tetragonal Sr₂OTe (space group P4/nmm), pressure: 8 GPa; r2SCAN; energy at which optical absorption first reaches 10 per micrometre: 3.365 eV; optical reflectance for 589 nm light: 17.82 %; index of refraction n for 589 nm light: 2.461; extinction coefficient at 589 nm: 0.004; index of refraction n for 193 nm light: 2.313; extinction coefficient at 193 nm: 1.756
orthorhombic vanadium digermanide (space group Pnma); PBEsol; average DOS within approximately ±0.4 eV of the Fermi level: 0.708 states/eV per atom; G_VRH: 93.73 GPa; VRH Young's modulus: 230.6 GPa; Voigt-Reuss-Hill Poisson ratio ν_VRH: 0.230; longitudinal wave velocity of the polycrystalline aggregate: 6.059 km s⁻¹; vt (polycrystal): 3.589 km s⁻¹
B2 NiTi (space group Pm3̄m), pressure: 8 GPa; r2SCAN; optical reflectance for 589 nm light: 27.70 %; extinction coefficient at 589 nm: 1.167; index of refraction n for 193 nm light: 0.727; extinction coefficient at 193 nm: 2.247
tetragonal Co₂CuAl (space group P4/mmm); PBEsol; atomic volume: 11.0 A^3/atom
W2SeTe3 (space group Pm), +2.25% biaxial strain in the (001) plane, other dimensions held; r2SCAN+D3(BJ); average DOS within approximately ±0.2 eV of the Fermi level: 0.182 states/eV per atom; E_strain: 15.42 meV atom⁻¹; average of the two in-plane principal stresses (tension taken as positive): 4.165 GPa
orthorhombic CoCu₂Pt₂Pd₄ (space group Imm2); r2SCAN; average DOS within approximately ±0.2 eV of the Fermi level: 0.704 states/eV per atom; spin polarisation in the vicinity of the Fermi level: -27.00 %; maximum spin magnetic moment on a single atom: 2.211 μ_B
tetragonal CaPdPtGe₂ (space group I4̄m2); AM05; average DOS within approximately ±0.2 eV of the Fermi level: 0.529 states/eV per atom
trigonal Ag₈Cu (space group P3̄m1); HSE06 (remark: doubtful: it includes the strain energy of another functional's geometry); formation energy from the elements: 0.03 eV/atom
trigonal IrPt₆Ag₃ (space group P3m1); HSE12 (remark: doubtful); average DOS within approximately ±0.2 eV of the Fermi level: 0.567 states/eV per atom
rhombohedral Mn₆Te₅S (space group R32); MS1 (remark: not the ground state; doubtful: it relaxed to a cell whose proportions differ from the given one's by over 8%); average DOS within approximately ±0.4 eV of the Fermi level: 0.311 states/eV per atom; spin polarisation in the vicinity of the Fermi level: 2.12 %; maximum spin magnetic moment on a single atom: 4.442 μ_B
rhombohedral H₄PbNCl₃ (space group R3); LDA; calculated band gap: 2.44 eV
tetragonal YMn₂GeSi (space group I4mm); LDA; formation energy from the elements: -0.57 eV/atom
hexagonal WTa₃S₈ (space group P6̄m2); rev-vdW-DF2; formation energy from the elements: -1.13 eV/atom
orthorhombic Cu₄Hg₂SiGeS₈ (space group Amm2); SevenNet-l3i5 (machine-learned potential); G_VRH: 23.88 GPa; VRH Young's modulus: 64.21 GPa; Voigt-Reuss-Hill Poisson ratio ν_VRH: 0.344; longitudinal wave velocity of the polycrystalline aggregate: 4.387 km s⁻¹; vt (polycrystal): 2.138 km s⁻¹; elastic-constant Debye temperature TD: 262.9 K
monoclinic AlB₅N₃P₃ (space group Cm); PET-OMAD-S (machine-learned potential); formation energy from the elements: -0.41 eV/atom
cubic Cs₂RbAsF₆ (space group Fm3̄m), +2.4% (110) biaxial strain, out-of-plane dimension fixed; PBEsol; calculated band gap: 4.38 eV
monoclinic ZnHg₃P₈ (space group C2/m), +0.75% equibiaxial strain in (100); r2SCAN+D3(BJ) (remark: doubtful: a label or description may not fit the structure that was computed); atomic volume: 20.1 A^3/atom
triclinic C₅H₆N₂S₅ (space group P1̄); PBEsol+D3; directional harmonic mean hole mass ⟨1/mh*⟩⁻¹: 3.255 m0
rhombohedral Ta₅Ge₂C₃ (space group R3̄m); PET-OMAD-S (machine-learned potential); G_VRH: 103.2 GPa; VRH Young's modulus: 266.7 GPa; single-crystal elastic constant C11: 308.4 GPa; single-crystal elastic constant C12: 132.1 GPa; single-crystal elastic constant C13: 184.0 GPa; single-crystal elastic constant C33: 313.0 GPa
cubic Ba₂MnMoO₆ (space group Fm3̄m); PBEsol; atomic volume: 12.8 A^3/atom; vs experiment: volume = 13.62 Å³/atom (diffraction)
trigonal Ba₃CaSn₂O₉ (space group P3̄m1), -3% (101̄0) biaxial strain, out-of-plane dimension fixed; PBEsol; average DOS within approximately ±0.4 eV of the Fermi level: 0.807 states/eV per atom; E_strain: 25.45 meV atom⁻¹; average of the two in-plane principal stresses (tension taken as positive): -9.259 GPa
AgAuSnO2 (space group C2/c); LDA (remark: doubtful: it relaxed to a cell whose proportions differ from the given one's by over 8%); formation energy from the elements: -0.76 eV/atom
Li3La3Pd2PtSi3 (space group Imm2); revTPSS; calculated Eg (direct): 0.471 eV
tetragonal Ti₂Ag (space group I4/mmm); PBEsol; atomic volume: 16.6 A^3/atom